First-principles data

| crystal | symmetry | case | theory | remark | result | measured |
|---|---|---|---|---|---|---|
| Ni₄VZr | C2/m, #12 | (100) surface plane, 3.9 Å film | DFT-LDA | doubtful: it includes the strain energy of another functional's geometry | surface energy γ 2.89 J m⁻² | - |
| ordered GaP₀.₅Sb₀.₅ | R3m, #160 | neutral Sb self-interstitial, 28-atom cell | DFT-LDA | - | DOS near E_F (about ±0.4 eV) 0.130 states/eV per atom | - |
| In5AlSb6 | Pm | - | DFT (PBEsol) | doubtful: it includes the strain energy of another functional's geometry | formation enthalpy -0.08 eV atom⁻¹ | - |
| N₆NbTa₅ | P-62m, #189 | - | PET-MAD-S 1.6 (machine-learned potential) | - | formation enthalpy -1.31 eV atom⁻¹ | - |
| Al₂InP₃ | P3m1, #156 | Pb on the Al site (site 2 of 2), 1 in 8 | DFT-LDA | doubtful: the moment doesn't fit the electron count, so bands are partly filled on this k-mesh | total spin magnetic moment of the cell 0.554 μ_B; largest atomic spin magnetic moment 0.102 μ_B | - |
| Ta | Im-3m | - | EAM (force field) | - | cell volume per atom 18.0 A^3/atom | volume 18.01 Å³/atom (diffraction) |
| BInP₂ | R3m, #160 | (11-20) surface plane, 5.4 Å film | r²SCAN+rVV10 | - | electron affinity 4.09 eV | - |
| beta-B₂Mo | R-3m, #166 | (11-20) surface plane, 6.0 Å film | DFT (PBEsol) | - | average distance from each atom to its closest neighbor 1.881 Å; slab thickness d between the centres of the outermost atoms 4.638 Å; shortest interatomic distance 1.657 Å | - |
| zinc-blende Si₀.₅Ge₀.₅ | F-43m, #216 | (110) surface plane, 9.8 Å film, hydrogen-capped | DFT-LDA | - | ionization potential 4.35 eV | - |
| Cs2S3 | Cmc21 | (100) surface, 15.1 Å film | DFT-LDA | doubtful: it includes the strain energy of another functional's geometry | surface energy γ 0.30 J m⁻² | - |
| A15 AuTi₃ | - | Cu on the Au site, 1 in 8 | r2SCAN meta-GGA | - | substitution energy 1.46 eV | - |
| MgZnSi2N4 | Pc | - | DFT (PBE) | - | cell volume per atom 10.7 A^3/atom | - |
| CdHg₄STe₄ | Cm, #8 | - | DFT-LDA | - | Hg₅STe₄–Cd₅STe₄ mixing energy (Imm2 endmembers as reference) 7.033 meV atom⁻¹ | - |
| β-N₄Si₃ | - | O on the N site (site 1 of 2), 1 in 16 | DFT (PBEsol) | - | substitution energy 1.06 eV | - |
| AsIW | Pm, #6 | - | DFT-LDA | - | DOS near E_F (about ±0.4 eV) 0.509 states/eV per atom | - |
| AuLa₄LiO₈ | Cmmm, #65 | neutral La vacancy defect (site 2 of 2), 28-atom cell, from the pure elements | PBE+D3 | doubtful: it includes the strain energy of another functional's geometry | E_f 13.62 eV | - |